First-principles data

DFT (r2SCAN) gives Hf₂TaPt₉ (P4/mmm) a cell volume per atom of 16 A^3/atom.
DFT (r2SCAN) predicts that La₂Pd₂Sn (Immm) has a cell volume per atom of 24 A^3/atom.
DFT (r2SCAN) predicts that BaMgZn₂Al (I-4m2) has a cell volume per atom of 24 A^3/atom.
DFT (r2SCAN) gives SrCaMg2Au4 (R-3m) a cell volume per atom of 24 A^3/atom.
r2SCAN+rVV10 predicts that C₃₂H₃₄ (P-1) has a cell volume per atom of 8 A^3/atom. Measurements on it find a volume of 8.86 Å³/atom (293 K, diffraction).
DFT (r2SCAN) predicts that Sc2RuAg (P4/mmm) has a cell volume per atom of 18 A^3/atom.
DFT (r2SCAN) gives Li₄Sc₃TaS₈ (R-3m) a cell volume per atom of 17 A^3/atom.
DFT (r2SCAN) predicts that ThGa₂ (P6/mmm) has a cell volume per atom of 22 A^3/atom. Measurements on ThGa2 (P6/mmm) find a volume of 22.17 Å³/atom (diffraction).
DFT (r2SCAN) predicts that RbCu(SeO₄)₂ (C2/m) has a cell volume per atom of 15 A^3/atom.
DFT (r2SCAN) predicts that Li₂MnSiS₄ (Pna2₁) has a cell volume per atom of 20 A^3/atom.
DFT (r2SCAN) predicts that Nb₄Mo₂Ga₃C₃ (C2/c) has a cell volume per atom of 14 A^3/atom.
DFT (r2SCAN) predicts that Na₃AsS₄ (I-43m) has a cell volume per atom of 22 A^3/atom.